First-principles data

formula & symmetry & system & method & remark & result & experimental value \\
\hline
Mg3Cr3V2S8 & C2 & - & r2SCAN & - & formation energy per atom -1.21 eV/atom & - \\
BiCuSe$_{2}$ & R-3m, no. 166 & - & r2SCAN+rVV10 & - & density ρ 8.10 g/cm3; formation energy ΔE$_{cp}$ relative to the most competing phases 102 meV/atom; cohesive energy 3.25 eV/atom & - \\
ordered InAs$_{0.25}$P$_{0.75}$ & I-42m, no. 121 & gap: G0W0, wavelength: 589, thickness: 500 & r2SCAN with independent particles and G0W0's gap & - & polarization anisotropy of the absorption onset 0.00 eV; α at λ = 589 nm 6.43 per μm; maximum theoretical power conversion efficiency (PCE) of a solar absorber layer 500 nm thick 30.6 %; ε$_{∞}$ (IPA) 9.71 & - \\
ordered Cs$_{0.5}$K$_{0.5}$TaO$_{3}$ & C2/m, no. 12 & - & r2SCAN & - & calculated electronic band gap 4.14 eV & - \\
BiCuCr$_{2}$O$_{6}$ & P1, no. 1 & - & r2SCAN & - & volume per atom 10.7 A^3/atom & - \\
ThMnSbN & P4/nmm, no. 129 & - & r2SCAN+rVV10, fully quasi-harmonic & - & fully quasi-harmonic mean linear thermal expansivity at T = 300 K computed with r2SCAN 9.6 ppm/°C & - \\
Na$_{2}$C$_{2}$O$_{5}$ & P2$_{1}$, no. 4 & - & r2SCAN & - & magnetic moment 0.00 μB per atom & - \\
CsZn4P3 & P4/mmm & - & PBE & - & volume per atom 22.0 A^3/atom & volume = 21.56 Å³/atom (200 K, diffraction) \\
NiTiF$_{6}$ & P-31c, no. 163 & - & r2SCAN+U & - & largest atomic magnetic moment 1.76 μ_B; saturation magnetization 0.00 T; energy by which FM order is favored over the best competing order -1 meV per magnetic atom & - \\
EuNbO$_{4}$ (europium orthoniobate) & P2/c, no. 13 & - & r2SCAN & - & volume per atom 12.1 A^3/atom & - \\
KLaO$_{2}$ & R-3m, no. 166 & - & PBE & - & magnetic moment 0.00 μB per atom & - \\
LaNiBN & P4/nmm & - & PBE & - & density ρ 7.04 g/cm3; formation energy ΔE$_{cp}$ relative to the most competing phases -13 meV/atom; cohesive energy 6.07 eV/atom; density of states at the Fermi energy 0.45 per eV per atom & - \\
Rh$_{4}$SbTe$_{7}$ & R3, no. 146 & - & optB86b-vdW & - & formation energy per atom -0.41 eV/atom & - \\
SrCaP2Se6 & P21 & - & HSEsol & - & magnetic moment 0.00 μB per atom & - \\
KBr$_{3}$ (potassium tribromide) & P4/mmm, no. 123 & - & r2SCAN & - & calculated minimum vertical gap between the valence and conduction bands 1.50 eV & - \\
half-Heusler LiZnAs & F-43m & - & HSE06 & - & calculated minimum vertical gap between the valence and conduction bands 1.60 eV & band gap = 1.51 eV \\
Ca$_{4}$Bi$_{2}$Sb & I4/mcm, no. 140 & - & PBE & - & calculated electronic band gap 0.00 eV & - \\
K3OBr & Pm-3m & - & PBE & - & volume per atom 29.3 A^3/atom & - \\
VFeNiZn & F-43m, no. 216 & double counting: fixed, kelvin: 600 & PBEsol+DMFT at 600 K with a fixed double counting & - & DMFT magnetic-ion character of the band-edge states (lesser of the two edge values, 0 if there is no gap or a broad band defines it) 0.0 % & - \\
Ni$_{6}$Be$_{3}$Si & P4/mmm, no. 123 & - & r2SCAN & - & magnetic moment 0.00 μB per atom & - \\
tetragonal KN3 & I4/mcm & - & r2SCAN+rVV10 & - & density ρ 2.13 g/cm3; formation energy ΔE$_{cp}$ relative to the most competing phases -36 meV/atom; cohesive energy 4.07 eV/atom & density = 2.038 g/cm³ \\
PdVS2 & P63/mmc & - & r2SCAN & - & formation energy per atom -0.83 eV/atom & - \\
Gd$_{2}$Pt$_{12}$B$_{5}$ & Cm, no. 8 & - & r2SCAN & the magnetic order is undecided & largest atomic magnetic moment 6.99 μ_B; saturation magnetization 0.00 T; absolute DOS spin polarization at E$_{F}$ 0.0 %; energy by which FM order is favored over the best competing order -3 meV per magnetic atom & - \\
CaRuP & P4/nmm, no. 129 & - & r2SCAN & - & density ρ 5.16 g/cm3; cohesive energy 4.84 eV/atom; density of states at the Fermi energy 0.69 per eV per atom & - \\
La$_{3}$Cu$_{3}$Sb$_{4}$ & I-43d, no. 220 & - & r2SCAN & - & formation energy per atom -0.95 eV/atom & - \\
Li$_{3}$BeF$_{5}$ & P-31m, no. 162 & - & r2SCAN & - & density ρ 2.24 g/cm3; formation energy ΔE$_{cp}$ relative to the most competing phases 59 meV/atom; cohesive energy 4.67 eV/atom & - \\
CsCrCl3 & I4/mcm & - & r2SCAN+U+rVV10 fit to orders, mean field & - & T$_{C}$^MFA (total-energy mapping) 294 K & - \\
La3Sb & Pm-3m & (221) surface & r2SCAN & - & surface energy 0.75 J m⁻² & - \\
C2S2Cl4 & P21/c & - & r2SCAN+D4 & - & magnetic moment 0.00 μB per atom & - \\
CsVMoCl6 & P3m1, no. 156 & - & r2SCAN+U+rVV10 & - & volume per atom 30.8 A^3/atom & - \\
Y$_{2}$WO$_{6}$ (yttrium oxytungstate) & C2/m, no. 12 & - & r2SCAN & - & density ρ 5.36 g/cm3; cohesive energy 6.89 eV/atom & Y2WO6 (P21/m): density = 6630 kg/m³ \\
NiCrF$_{6}$ & R-3, no. 148 & - & r2SCAN+U+rVV10 & - & density ρ 4.15 g/cm3; formation energy ΔE$_{cp}$ relative to the most competing phases -34 meV/atom & - \\